Computed values

Compound; Symmetry; System; Functional; Remark; Result; experiment
AgCr2Cu; P4/mmm; -; HSE12; doubtful: it relaxed to a cell whose proportions differ from the given one's by over 8%; "DOS within ~0.4 eV of E_F 0.306 states/eV per atom; maximum site-projected spin moment 4.054 μB"; -
monoclinic Ba2BiO6Ta; -; uniaxially strained by -4.5% along [010]; DFT-HSE06; -; "calculated minimum direct band gap 3.269 eV; hole effective mass m_h* harmonically averaged over directions 0.403 m_e; strain energy E_s 17.41 meV per atom; uniaxial stress σ (positive in tension) -7.763 GPa"; Ba2BiO6Ta (R-3): band gap 3.2 eV (film, 40 nm, optical absorption)